| Formula | Symmetry | System | Functional | Calculated band gap [eV] | expt. |
|---|---|---|---|---|---|
| MgZnSe<sub>2</sub> (magnesium zinc selenide) | R3m | - | LDA | 1.6 | - |
| scheelite-type KO<sub>4</sub>I | - | - | PBEsol | 2.3 | - |
| Cs2GeF6 | Fm-3m | - | r2SCAN+D3(BJ) | 7.3 | - |
| CdZnSe2 | Cm | -2.4% biaxial strain in the (001) plane | HSE06@PBE | 1.8 | unstrained CdZnSe2 (alloy, F-43m): band gap 2.1 eV (experimental value quoted from Adachi's 2009 compilation) |